| compound | symmetry | system | theory | remark | result | measured |
|---|---|---|---|---|---|---|
| hexagonal Ta₂Sb | P6₃/mmc | - | MACE-MPA-0 (machine-learned potential) | - | formation energy 0.2 eV per atom | - |
| rhombohedral IrV₂RuO₆ | R3 | - | HSE06 | doubtful | magnetic moment 0.3 μB per atom | - |
| cubic TiO₂ | Fd3̄m | - | PBE | - | volume 25 Å³ per atom | TiO2 (P42/mnm): volume 10.41 Å³/atom (diffraction) |
| orthorhombic Ti₂IrCo₅ | Amm2 | - | PBEsol | - | density of states within about 0.2 eV of the Fermi level 1.356 states/eV per atom | - |
| δ-GaSe | P6₃mc | - | RPBE+D3 | - | volume 25 Å³ per atom | volume 24.41 Å³/atom (diffraction) |
| GaAlNAs | P3m1 | +2% biaxial strain in the (0001) plane | r2SCAN | - | volume 17 Å³ per atom | - |
| cubic Sr₂ZrTiO₆ | Fm3̄m | ε_biax = -1% in the (111) plane | r2SCAN | - | electron effective mass 0.62 electron masses | - |
| B20 RuSi | - | ε_biax = +3% in the (001) plane | PBEsol | - | density 8.070 g/cm³; mean distance to the nearest neighbour 2.381 Å; shortest distance from Si to its first shell of neighbours 2.381 Å; longest distance from Si to its first shell of neighbours 3.019 Å; strain normal to the (001) plane -2.881 % | unstrained RuSi (cubic, T^4, P213): density 8.3 g/cm³ |
| tetragonal Sr₂RuFeO₆ | P4/mmm | - | PET-OMat-S (machine-learned potential) | - | volume 12 Å³ per atom | - |
| Ga2AlP2As | P3m1 | at 6 GPa | PBEsol | - | lowest optical phonon at the zone centre (negative if imaginary) 58.74 cm⁻¹; mean electronic relative permittivity 10.06 | - |
| PtNiSi2 | Pmc21 | +2% uniaxial strain along [010], other dimensions held | WC | doubtful: it includes the strain energy of another functional's geometry | energy relative to the unstrained cell 10.87 meV/atom | - |
| rhombohedral KBrF₆ | R3̄ | - | PBEsol | - | formation energy -1.6 eV per atom | - |
| monoclinic TiMoSe₂Te₂ | Pm | at 0.5 GPa | PBE+D3(BJ) | - | lattice constant a 5.970 Å; lattice constant b 3.446 Å; lattice constant c 13.08 Å; density 6.952 g/cm³; mean distance to the nearest neighbour 2.595 Å; shortest distance from Te to its first shell of neighbours 2.726 Å | - |
| rhombohedral La₂CdMoO₆ | R3̄ | ε_biax = -1% in the (0001) plane | PBEsol | - | density of states within about 0.2 eV of the Fermi level 0.406 states/eV per atom; spin polarisation near the Fermi level 99.99 %; largest spin moment on one atom 0.939 μB; energy relative to the unstrained cell 2.735 meV/atom; mean in-plane stress, positive in tension -2.814 GPa | - |
| trigonal MgZnAsCl | P3m1 | - | rev-vdW-DF2 | doubtful: the cell's symmetry or starting geometry may have kept it from a lower structure | volume 27 Å³ per atom | - |
| rhombohedral WSeTe | R3m | - | rev-vdW-DF2 | without LO-TO splitting | highest zone-center phonon 271 cm⁻¹ | - |
| GaHO₂ | - | sheet | PBEsol+D4 | - | electron affinity 3.0 eV | - |
| tetragonal GeS₂ | I4̄2d | - | LDA | - | calculated smallest direct gap 2.295 eV | - |
| rhombohedral Ga₃ScO₆ | R3 | - | GFN1-xTB (tight binding) | - | shear modulus (Hill average) 44.29 GPa; Young's modulus (Hill average) 119.0 GPa; elastic constant C11 224.1 GPa; elastic constant C12 104.8 GPa; elastic constant C13 69.99 GPa; elastic constant C33 209.8 GPa | - |
| hexagonal CuNiS₂ | P6̄m2 | - | PBE | - | calculated band gap 0.0 eV | - |
| tetragonal Na₄LiF₅ | I4/mmm | ε_biax = +2% in the (001) plane | PET-MAD-S 1.6 (machine-learned potential) | - | volume 12 Å³ per atom | - |
| tetragonal MgCuO₂ | P4mm | at 4 GPa | rev-vdW-DF2 | doubtful | density of states within about 0.4 eV of the Fermi level 0.223 states/eV per atom | - |
| tetragonal AlNbO₄ | P4̄m2 | - | PBE | - | calculated band gap 2.3 eV | - |
| cubic NiO | Fm3̄m | ε_biax = +2.4% in the (001) plane | rigid-ion Morse (force field) | not the ground state | volume 9 Å³ per atom | unstrained NiO (Fm-3m): volume 9.08 Å³/atom (diffraction) |